AgScSTe (space group Pmm2) was studied in WC, where its enthalpy of formation equals -0.94 eV/atom.
ZnCdMgO$_3$ (space group P3m1) (-1.5% uniaxial strain along [1-100]) was studied in WC, where its harmonic average of the effective mass of holes over crystal directions equals 1.084 m0.
Within DFT (PBEsol), a freestanding sheet of SnHf$_3$SSe$_7$ is found to have a computed band gap E$_g$ of 0.16 eV.
MoBaS$_4$ (space group I4$_1$/a) was studied in HSE06@PBE, where its computed direct band gap equals 2.115 eV.
Within DFT (PBEsol), rock-salt ScSe (space group Fm-3m) is found to have an enthalpy of formation of -1.68 eV/atom.
Within MACE-MPA-0 (machine-learned potential), AgKO (space group R3m) (remark: without LO-TO splitting) is found to have an ω$_{max}$(Γ) of 303 cm⁻¹.
Within rev-vdW-DF2, PdBrCl (space group Cc) is found to have a volume of 25.1 Å³/atom.
marcasite FeTe$_2$ (-3% uniaxial strain along [010]) was studied in DFT (PBEsol), where its density of states within about 0.2 eV of the Fermi energy equals 0.129 states/eV per atom.
Ba2SnTiO6 (space group P4/mmm) was studied in DFT (PBE), where its volume equals 13.9 Å³/atom.
Within DFT-LDA, B1 NaCl (remark: without LO-TO splitting) is found to have an ω$_{max}$(Γ) of 195 cm⁻¹. As measured, NaCl (Fm-3m) has a highest zone-centre phonon of 164 cm⁻¹ (film, far-infrared transmission).
Within revPBE+SOC, a freestanding sheet of SbP (+3% biaxial strain in its plane) (remark: doubtful) is found to have an E$_{vac}$ − E$_{CBM}$ of 4.02 eV.
GaP (space group R$\bar{3}$m) (+1% biaxial strain in the (11-20) plane, other dimensions held) was studied in DFT (PBEsol), where its nearest-neighbor distance averaged over all atoms equals 2.300 Å, its shortest Ga–X distance (X in the first shell) equals 2.382 Å and its largest Ga–ligand distance in the first coordination shell equals 2.475 Å.